First-principles data

## Sn4S3Se2Te3 (Pm, #6), chlorine substituting for selenium (site 1 of 2), 1 out of 4
PBE+D3 results
density of states within about 0.4 eV of the Fermi energy: 0.277 states/eV per atom

## In2GaTe2Se (P3m1), neutral In vacancy (next to 6 Te), 24-atom cell
DFT-LDA results
density of states within about 0.4 eV of the Fermi energy: 0.380 states/eV per atom

## Heusler LiAg2Sn, hafnium substituting for tin, 1 out of 8
PBE+rVV10L results
density of states within about 0.4 eV of the Fermi energy: 0.297 states/eV per atom

## Ti2CoNiSi8 (Cmmm), Zr substituting for Ti, 1 in 4
DFT (PBE) results
density of states within about 0.4 eV of the Fermi energy: 0.377 states/eV per atom

## InH2F (P4/mmm), O substituting for F, 1 in 8
DFT (PBEsol) results
density of states within about 0.4 eV of the Fermi energy: 0.117 states/eV per atom

## CoPd (R-3m, #166)
DFT (PBEsol) results
density of states within about 0.4 eV of the Fermi energy: 1.180 states/eV per atom
spin polarization P close to the Fermi level: -70.38 %
max. atomic spin moment ms: 1.891 μ_B
experimental value: Co0.5Pd0.5 (alloy, Fm-3m): ordered moment = 1.97 μB (for Co, magnetic diffuse neutron scattering)

## MoCoSi (F-43m, #216), aluminum substituting for silicon, doped with 25% aluminum
DFT (PBE) results
remark: doubtful: the average over energy may be far from the value at the Fermi level itself, and can even change the other way
density of states within about 0.4 eV of the Fermi energy: 0.921 states/eV per atom
spin polarization P close to the Fermi level: 16.96 %

## Mg3LiAu2 (P-3m1, #164)
r2SCAN meta-GGA results
density of states within about 0.4 eV of the Fermi energy: 0.265 states/eV per atom

## Ge2Se3S, sheet
DFT (PBE) results
remark: doubtful
density of states within about 0.4 eV of the Fermi energy: 0.239 states/eV per atom

## MgZn2As2P4 (P-42m, #111), neutral antisite arsenic on the magnesium sublattice, 36 atoms per supercell
DFT (PBEsol) results
density of states within about 0.4 eV of the Fermi energy: 0.293 states/eV per atom

## CaAl2 (I41/amd)
r²SCAN+D3(BJ) results
density of states within about 0.4 eV of the Fermi energy: 0.467 states/eV per atom

## CrMnO4 (Cmmm, #65)
PW91 results
density of states within about 0.4 eV of the Fermi energy: 0.330 states/eV per atom
spin polarization P close to the Fermi level: -66.77 %
max. atomic spin moment ms: 2.459 μ_B